Simulation summary

cupric selenite in No. 2, under an applied pressure of 4 GPa
functional: PBEsol+SOC
remark: not the ground state
net magnetization: 0.20 μ_B/atom
experiment: CuSeO3 (Pnma) at ambient pressure: saturation moment per atom = 0.16 μB (powder, SQUID magnetometry in 1 T)

chalcopyrite AgAlS2 in I-42d
functional: PBEsol
highest zone-center phonon frequency of the computed cell: 435.3 cm^-1

CuIrW in No. 129, in the RuIrCu lattice
functional: PBEsol
density of electronic states g(E) within roughly 0.2 eV on either side of the Fermi level: 0.635 states/eV per atom
Drude ħω_p (rms average over x, y and z): 6.147 eV
in-plane Drude plasma frequency: 6.833 eV
intraband plasma frequency ω_p (E ∥ c): 4.468 eV
ρ_0λ averaged over transport directions: 7.415 10⁻¹⁶ Ω m²
ab-plane ρ × λ: 5.971 10⁻¹⁶ Ω m²

Ag₃LiY₂Ba₂ in No. 107, uniaxial strain ε = -1.5% along [001]
functional: SOGGA11
density of electronic states g(E) within roughly 0.2 eV on either side of the Fermi level: 0.983 states/eV per atom
strain energy E_s: 1.221 meV per atom
stress along the uniaxial loading direction (positive for tension): -0.641 GPa

Mo₄TaW in No. 65
functional: r2SCAN+SOC
formation enthalpy: -0.10 eV atom⁻¹

Ga₃RhY₂ in No. 8
functional: PET-OMAD-S (machine-learned potential)
mean atomic volume: 19.1 Å^3/atom

BeHg₃Se₂Te₂ in No. 160
functional: PET-MAD-S 1.6 (machine-learned potential)
wavenumber of the lowest-lying optical phonon at the Brillouin zone centre (negative if imaginary): 18.99 cm^-1

Pt₂Nb in No. 71
functional: r2SCAN+D3(BJ)+SOC
mean atomic volume: 15.6 Å^3/atom
experiment: volume = 15.60 Å³/atom (diffraction)

GaAlRh₃Fe in No. 139
functional: PBEsol
density of electronic states g(E) within roughly 0.4 eV on either side of the Fermi level: 0.548 states/eV per atom
spin polarisation of the electronic states near the Fermi level: -52.26 %
G_Hill: 90.45 GPa
modulus of elasticity (Hill average): 238.3 GPa
highest zone-center phonon frequency of the computed cell: 335.3 cm^-1
maximum local spin moment: 3.192 Bohr magnetons

spinel CdIn2O4 in Fd-3m, -1% uniaxial strain along [001]
functional: PBE0
wavenumber of the lowest-lying optical phonon at the Brillouin zone centre (negative if imaginary): 87.96 cm^-1

Al₂In₄P₃Sb₃ in No. 156
functional: PBEsol
mean atomic volume: 28.1 Å^3/atom

Al₄CuCoIr₂ in No. 21
functional: PET-OMat-S (machine-learned potential)
remark: without LO-TO splitting
highest Γ-point phonon frequency: 484 cm^-1

Ga₂AgRh₃ in No. 10
functional: r2SCAN
mean Ag-site bond distance (CN = 12): 2.806 Å

Al₂CTe in No. 122
functional: LDA
directional harmonic mean hole mass ⟨1/m_h*⟩⁻¹: 0.428 mₑ

YAcNa₂TeS₃ in No. 6
functional: r2SCAN
⟨ε_∞⟩: 5.151
zero-frequency electronic refractive index (directional average): 2.270

MgZnHfTiN4 in P2/m
functional: AM05+U+SOC
computed bandgap energy: 0.74 eV